Computed values

compound & symmetry & system & measured & method & result \\
\hline
Na2Ca2C3O9 & Amm2 & B substituting for C (site 1 of 2), 1 in 6 & undoped Na2Ca2C3O9 (Amm2): optical gap 6.05 eV (powder, UV cutoff edge in diffuse reflectance) & MS0 & calculated widest gap near the Fermi level 4.316 eV; calculated gap between filled and empty levels 1.004 eV \\
hexagonal gallium monotelluride & - & Mn-for-Ga substitution (Mn_Ga), 1 out of 16 & GaTe (P63/mmc): smallest direct gap 1.45 eV (film, optical transmission) & HSE06+D3(BJ) & calculated widest gap near the Fermi level 0.357 eV; net spin moment of the cell 4.001 μB; largest spin moment on one atom 4.281 μB \\
MgCdZn₂O₄ & P4̄2m, no. 111 & neutral Zn-on-Mg antisite defect (Zn_Mg), 32 atoms/cell & - & TASK & calculated widest gap near the Fermi level 2.011 eV; calculated gap between filled and empty levels 2.011 eV \\
CuGaO2 & Pna21 & - & band gap 1.47 eV (powder, diffuse reflectance absorption edge) & HSE06 & calculated widest gap near the Fermi level 1.059 eV; calculated gap between filled and empty levels 1.059 eV \\